When Cd2Se2TeZn(11-20) [P3m1, No. 156] (slab thickness = 8.8 Å) is calculated with HSE06@PBE, the EA is 3.9 eV.
When a (110)-oriented slab of intermetallic CoNiAl2 (thickness t ≈ 8 Å) is calculated with BLYP, the vacuum work function is 4.4 eV.
We ran DFT (PBEsol) on BiSbSeTe2(010) [Cm, No. 8] (slab thickness = 8.5 Å) and found that its ionization energy is 4.7 eV.
We ran MS2 on the (11-20) facet of indium nitride (InN) (slab thickness = 7.1 Å) (remark: doubtful: it includes the strain energy of another functional's geometry) and found that its E_surf is 1.4 J m⁻².
We ran DFT (PBEsol) on the (110) facet of zinc telluride (ZnTe) (slab thickness = 8.6 Å) and found that its EA is 3.3 eV. In the lab, ZnTe (F-43m) shows an electron affinity of 3.53 eV.
We ran r2SCAN meta-GGA on a Pb substitutional on Al (site 1 of 3) in ordered Al1.5Ga0.5O3 [Cm, No. 8] (1 of 9 replaced) (remark: doubtful: it includes the strain energy of another functional's geometry) and found that its substitution energy is 7.4 eV.
When ferroelectric LiNbO3 [R3c, No. 161] is calculated with DFT (PBEsol), the volume per atom is 11 A^3/atom. Measurements on LiNbO3 (R3c) find a volume of 10.62 Å³/atom (300 K, diffraction).
When the (10-10) facet of hafnium niobium aluminum carbide (HfNbAlC) [P-3m1, No. 164] (slab thickness = 11.1 Å) is calculated with PET-OMAD-S (machine-learned potential), the E_surf is 2.6 J m⁻².
When a two-dimensional structure of matlockite-type BrFPb (1L) is calculated with PET-MAD-S 1.6 (machine-learned potential) (remark: doubtful: it includes the strain energy of another functional's geometry), the E_f is -1.9 eV atom⁻¹.
We ran PET-OMAD-S (machine-learned potential) on a neutral N vacancy defect in CNNb2 [R-3m, No. 166] (supercell size: 28 atoms, reference: pure elements) and found that its defect formation enthalpy ΔH_f is 1.6 eV.
When ordered Ta0.5Nb0.5P [P-6m2, No. 187] is calculated with PET-OMAD-S (machine-learned potential), the volume per atom is 15 A^3/atom.
When tetragonal Si2W(110) [I4/mmm, No. 139] (slab thickness = 11.4 Å) is calculated with DFT-LDA, the density of electronic states g(E) within roughly 0.2 eV on either side of the Fermi level is 0.512 states/eV per atom.